First-principles data

A neutral scandium-on-silver antisite defect in ZnAgAu$_2$Sc$_2$Mg$_2$ (P$\bar{4}$m2, no. 115) (32-atom supercell) was studied in HSE06, where its density of states within about 0.4 eV of the Fermi level equals 0.432 states/eV per atom.

A neutral Al-on-Ti antisite (site 2 of 3) in Ti5Al2N3 (R-3m) (40-atom cell) was studied in mBEEF, where its density of states within about 0.4 eV of the Fermi level equals 0.426 states/eV per atom.

A neutral missing ruthenium atom in AlRu$_2$W (Fm$\bar{3}$m, no. 225) (32-atom supercell) was studied in r2SCAN, where its density of states within about 0.4 eV of the Fermi level equals 0.883 states/eV per atom.

Within HSE06, a neutral missing germanium atom in Fe$_6$Ge$_2$P (P$\bar{6}$2m, no. 189) (27-atom supercell) is found to have a density of states within about 0.4 eV of the Fermi level of 0.351 states/eV per atom, a spin polarisation near the Fermi level of -14.11 %, a net spin moment of the cell of 44.28 μB and a largest spin moment on one atom of 3.011 μB.

Within HSE06, In$_3$Sr$_2$ (C2/m, no. 12) is found to have a density of states within about 0.4 eV of the Fermi level of 0.595 states/eV per atom.

A substitutional copper impurity at the nickel site in Ni$_4$TiMg (F$\bar{4}$3m, no. 216) (1-in-16 replacement) was studied in BEEF-vdW, where its density of states within about 0.4 eV of the Fermi level equals 0.901 states/eV per atom.

Within HSE06, a neutral Co-on-Al antisite in Hf3RhCoCuAl3 (P-6) (27-atom cell) is found to have a density of states within about 0.4 eV of the Fermi level of 0.313 states/eV per atom, a spin polarisation near the Fermi level of 0.71 % and a largest spin moment on one atom of 1.915 μB.

Within LDA, InNi$_3$Mg$_2$ (P6$_3$/mmc, no. 194) is found to have a density of states within about 0.4 eV of the Fermi level of 0.684 states/eV per atom.

ordered SrAu$_2$Ga$_{0.5}$Al$_{1.5}$ (P$\bar{4}$m2, no. 115) was studied in PBEsol, where its density of states within about 0.4 eV of the Fermi level equals 0.456 states/eV per atom.

Ta substituting for Hf (site 2 of 3) in Hf3S4Te2 (P3m1) (1 in 12) was studied in HSE06+D3(BJ), where its density of states within about 0.4 eV of the Fermi level equals 0.216 states/eV per atom.

A substitutional tin impurity at the niobium site (site 3 of 7) in Nb$_{13}$Ti$_3$ (Amm2, no. 38) (1-in-26 replacement) was studied in r2SCAN, where its density of states within about 0.4 eV of the Fermi level equals 1.321 states/eV per atom.

A neutral missing vanadium atom (next to 2 Pd and 12 V) in PdV$_7$ (I4/mmm, no. 139) (32-atom supercell) was studied in PBEsol, where its density of states within about 0.4 eV of the Fermi level equals 1.146 states/eV per atom.

A neutral strontium-on-magnesium antisite defect (site 2 of 3) in Mg$_9$Ca$_2$Sr (R$\bar{3}$m, no. 166) (48-atom supercell) was studied in PBEsol, where its density of states within about 0.4 eV of the Fermi level equals 0.633 states/eV per atom.

Within r2SCAN+rVV10, a neutral missing nickel atom (next to 2 Au, 3 Bi, 3 In and 6 Ni) in BiInAuNi$_3$ (P3m1, no. 156) (36-atom supercell) is found to have a density of states within about 0.4 eV of the Fermi level of 0.545 states/eV per atom.

Within HSE06, Cu substituting for Ga (4-fold site) in Ca2ZnGa3Al4 (P-4m2) (1 in 12) (remark: doubtful) is found to have a density of states within about 0.4 eV of the Fermi level of 0.186 states/eV per atom.

Within HSEsol, a substitutional silver impurity at the copper site (next to 2 Cu) in Cu$_3$NiLa$_3$ (P$\bar{1}$, no. 2) (1-in-12 replacement) is found to have a density of states within about 0.4 eV of the Fermi level of 0.543 states/eV per atom.

A sheet of OsKOBr$_4$ was studied in rMGGAC, where its density of states within about 0.4 eV of the Fermi level equals 0.463 states/eV per atom.

A neutral germanium-on-aluminum antisite defect in AlPt$_2$CaGe (P4/nmm, no. 129) (30-atom supercell) was studied in HSE12s, where its density of states within about 0.4 eV of the Fermi level equals 0.442 states/eV per atom.

Within r2SCAN, Au3Cu8 (C2/m) is found to have a density of states within about 0.4 eV of the Fermi level of 0.287 states/eV per atom.

A neutral In vacancy (site 2 of 3) in BaAg6In6 (C2/m) (26-atom cell) was studied in PBEsol, where its density of states within about 0.4 eV of the Fermi level equals 0.388 states/eV per atom.

A substitutional scandium impurity at the yttrium site in Pd$_4$YMg$_3$ (P4/mmm, no. 123) (1-in-4 replacement) was studied in r2SCAN, where its density of states within about 0.4 eV of the Fermi level equals 0.385 states/eV per atom.

A neutral titanium-on-iridium antisite defect in IrTiSi (Pnma, no. 62) (24-atom supercell) was studied in LDA (remark: doubtful: the average over energy may be far from the value at the Fermi level itself, and can even change the other way), where its density of states within about 0.4 eV of the Fermi level equals 0.659 states/eV per atom.

YLa$_3$Sb$_4$ (Cmmm, no. 65) was studied in LAK, where its density of states within about 0.4 eV of the Fermi level equals 0.118 states/eV per atom.

A substitutional sulfur impurity at the phosphorus site (next to 1 P and 3 Pd) in AuPd$_3$P$_8$ (R$\bar{3}$, no. 148) (6.25% S doping) was studied in r2SCAN, where its density of states within about 0.4 eV of the Fermi level equals 0.375 states/eV per atom.

Within PBEsol, a substitutional ruthenium impurity at the iridium site (site 1 of 3) in ordered LaIr$_2$In$_{0.5}$Ga$_{1.5}$ (P$\bar{4}$m2, no. 115) (12.5% Ru doping) is found to have a density of states within about 0.4 eV of the Fermi level of 0.521 states/eV per atom.

Within r2SCAN, a substitutional carbon impurity at the nitrogen site in Zr$_6$Hf$_3$N (Cmc2$_1$, no. 36) (1-in-4 replacement) is found to have a density of states within about 0.4 eV of the Fermi level of 0.745 states/eV per atom.

A neutral Sn vacancy (10-fold site) in BaSn4Sb2 (R-3m) (28-atom cell) was studied in HSE03+SOC (remark: doubtful), where its density of states within about 0.4 eV of the Fermi level equals 0.409 states/eV per atom.

Bi substituting for Ge in GeSi4C4Sn (Cm) (1 in 5) was studied in LDA, where its density of states within about 0.4 eV of the Fermi level equals 0.140 states/eV per atom.

A substitutional strontium impurity at the barium site in Nb$_4$Ba$_3$O$_{12}$ (Im$\bar{3}$m, no. 229) (1-in-6 replacement) was studied in r2SCAN (remark: doubtful), where its density of states within about 0.4 eV of the Fermi level equals 0.177 states/eV per atom.

FeCuSb (R3m, no. 160) was studied in r2SCAN, where its density of states within about 0.4 eV of the Fermi level equals 0.445 states/eV per atom, its spin polarisation near the Fermi level equals -16.98 % and its largest spin moment on one atom equals 3.063 μB. As measured, FeCuSb (P4/nmm) has an ordered moment of 1.5 μB (for Fe, neutron powder diffraction).

Within r2SCAN+rVV10, neutral interstitial hydrogen in NiMn$_2$Ge (P4/mmm, no. 123) (32-atom supercell) is found to have a density of states within about 0.4 eV of the Fermi level of 0.647 states/eV per atom, a spin polarisation near the Fermi level of -22.53 %, a net spin moment of the cell of 60.51 μB and a largest spin moment on one atom of 3.710 μB.

Within PBEsol+SOC, AlNdSi$_2$ (P$\bar{3}$m1, no. 164) is found to have a density of states within about 0.4 eV of the Fermi level of 1.628 states/eV per atom, a largest spin moment on one atom of 2.991 μB and a largest orbital moment on one atom, in size of 2.193 μB.